Pd in Fm-3m, neutral Pd vacancy, 27-atom cell, from the pure elements
functional: GGA-PBEsol
remark: doubtful: it includes the strain energy of another functional's geometry
E$_f$: 1.8 eV
lab value: Pd (Fm-3m): vacancy formation energy 1.85 eV (by positron annihilation)

hexagonal TiMoSe$_4$ in P$\bar{6}$m2, I$_{\mathrm{Se}}$ center (next to 3 Mo), sublattice concentration 1/16
functional: PBE+D3(BJ)
D(E) averaged from about 0.4 eV below to about 0.4 eV above E$_F$: 0.273 states/eV per atom

trigonal TaNbN in P3m1
functional: GGA-PBEsol
a: 3.095 Å
unit-cell edge length c: 4.808 Å
density: 11.98 g/cm³
average nearest-neighbor distance: 2.152 Å
shortest nearest-neighbor distance: 2.151 Å

rhombohedral ordered CoGe$_{0.125}$Si$_{0.875}$ in R3, Pt$_{\mathrm{Co}}$ center (site 4 of 4), sublattice concentration 1/16
functional: GGA-PBEsol
ΔE$_{sub}$: 0.6 eV

cubic aluminum antimonide(1 1 0) slab, film thickness 17.6 Å
functional: HSE06@PBE
electron affinity: 3.9 eV
lab value: electron affinity 3.65 eV (single crystal, (110) face, photoelectric threshold minus gap)

rhombohedral ordered ZnGa$_{0.5}$Al$_{1.5}$O$_4$ in R$\bar{3}$m, V$_{\mathrm{O}}$[0] center (next to 3 Al and 1 Zn), 28-atom simulation cell, with respect to the elemental phases
functional: GGA-PBEsol
E$_f$: 5.9 eV

tetragonal zinc silicate(1 1 0) slab in I$\bar{4}$2d, film thickness 7.5 Å
functional: GGA-PBE
calculated band-gap energy: 2.4 eV
lab value: bulk Zn2SiO4 (willemite, R-3): band gap 5.4 eV

Mg$_2$ZnCl$_6$, Se$_{\mathrm{Cl}}$ center (next to 1 Mg and 2 Zn) in a sheet, sublattice concentration 1/18
functional: GGA-PBE
a: 3.651 Å
unit-cell edge length b: 19.27 Å
vertical height h between the lowest and highest atoms: 2.862 Å
⟨d⟩ from the doped site to its 3 NNs: 2.540 Å
change in the in-plane area per atom: 2.302 %

trigonal SnGe$_2$SeTe$_2$ in P3m1, V$_{\mathrm{Ge}}$[0] center (6-fold site), 24-atom simulation cell, with respect to the elemental phases
functional: PET-OMat-S (machine-learned potential)
E$_f$: 0.4 eV

barium telluride, (110) thin film, approximately 10 Å thick, with Cd on the outermost Ba sites
functional: PBE0@PBE
calculated band-gap energy: 1.6 eV

trigonal PdPtTe$_2$ in P$\bar{3}$m1
functional: GGA-PBEsol
B$_0$: 125 GPa

monoclinic Bi$_3$Sb(0 1 0) slab in Cm, film thickness 9.1 Å
functional: PET-OMAD-S (machine-learned potential)
surface formation energy: 0.3 J m-2

tetragonal ordered Sn$_{0.5}$Ge$_{0.5}$O$_2$ in I4$_1$md
functional: GGA-PBE
remark: doubtful: it includes the strain energy of another functional's geometry
ΔH$_f$: -1.6 eV per atom

Zr2TiN3 in I4/mmm, (001) surface, 20.3 Å film
functional: r2SCAN+rVV10
remark: doubtful: it includes the strain energy of another functional's geometry
surface formation energy: 1.6 J m-2

β1-NiZn in P4/mmm
functional: WC
D(E) averaged from about 0.4 eV below to about 0.4 eV above E$_F$: 0.359 states/eV per atom

rhombohedral PbSnI$_6$ in R3
functional: MACE-MPA-0+D3(BJ) (machine-learned potential)
mean atomic volume: 42 Å3/atom

monoclinic HfTa$_2$C$_3$ in C2/m
functional: AM05
D(E) averaged from about 0.4 eV below to about 0.4 eV above E$_F$: 0.270 states/eV per atom

B1 sodium fluoride(0 0 1) slab, film thickness 7.0 Å
functional: GGA-PBE
average nearest-neighbor distance: 2.340 Å
slab thickness d between the centres of the outermost atoms: 4.713 Å
shortest nearest-neighbor distance: 2.332 Å

orthorhombic ordered Si$_{0.5}$Ge$_{0.5}$(1 0 0) slab in Pmma, 7.9 Å layer with hydrogen surface passivation
functional: GGA-PBE
surface formation energy with respect to the bulk and H$_2$ molecules: 0.231 J m-2

Ba6N2BiSb in P-6m2
functional: GGA-PBEsol
calculated band-gap energy: 0.8 eV

trigonal Ga$_2$AlN$_2$P in P3m1, V$_{\mathrm{Ga}}$[0] center (site 2 of 4), supercell of 36 atoms
functional: GGA-PBEsol
remark: doubtful
D(E) averaged from about 0.4 eV below to about 0.4 eV above E$_F$: 0.159 states/eV per atom

tetragonal TiVCN(1 1 0) slab in P4/mmm, film thickness 4.1 Å
functional: r2SCAN+rVV10
D(E) averaged from about 0.2 eV below to about 0.2 eV above E$_F$: 0.520 states/eV per atom

orthorhombic ZnCu$_2$O$_3$ in Pmmn
functional: GGA-PBE
ΔH$_f$: -0.8 eV per atom

cristobalite-like germanium diselenide(1 1 0) slab in I$\bar{4}$2d, film thickness 8.2 Å
functional: GGA-PBE
remark: doubtful: it includes the strain energy of another functional's geometry
surface formation energy: 0.5 J m-2

monoclinic SnSSe in C2/m, two-dimensional structure, layer count 1
functional: PET-MAD-S 1.6+D3(BJ) (machine-learned potential)
ΔH$_f$: -0.4 eV per atom

GeSiC2 in R3m, neutral Ge-on-C antisite (next to 1 Ge and 3 Si), 28-atom cell, from the pure elements
functional: PET-OMat-S (machine-learned potential)
E$_f$: 3.0 eV

orthorhombic ordered Sn$_{0.5}$Ge$_{0.5}$(1 0 0) slab in Pmma, 10.8 Å layer with hydrogen surface passivation
functional: GGA-PBEsol
film thickness t between the outermost non-hydrogen atom centers: 8.703 Å
smallest separation between two non-hydrogen atoms: 2.456 Å

rhombohedral indium monotelluride in R3m, two-dimensional structure, 3-layer-thick film
functional: PBEsol+D3(BJ)
remark: doubtful
VBM depth below vacuum: 4.8 eV

TaW2ZrSe6S2 in Pm
functional: r2SCAN+rVV10
remark: doubtful: it includes the strain energy of another functional's geometry
enthalpy of mixing ΔH$_{mix}$ from the Pmm2 end members TaW$_2$ZrS$_8$ and TaW$_2$ZrSe$_8$: 11.92 meV per atom

hexagonal Na$_2$MgSn(10$\bar{1}$0) slab in P6$_3$/mmc, film thickness 13.0 Å
functional: GGA-PBEsol
work function Φ: 3.3 eV

monoclinic TiSbSe$_2$Te$_2$ in Pm, two-dimensional structure, 2-layer-thick film
functional: LDA+SOC
remark: doubtful
work function Φ: 5.4 eV

Nb2C in P-3m1, S substituting for C, 11.1% S
functional: GGA-PBE
a: 3.169 Å
unit-cell edge length c: 4.985 Å
⟨d⟩ from the doped site to its 6 NNs: 2.337 Å
relative change in volume per atom: 2.473 %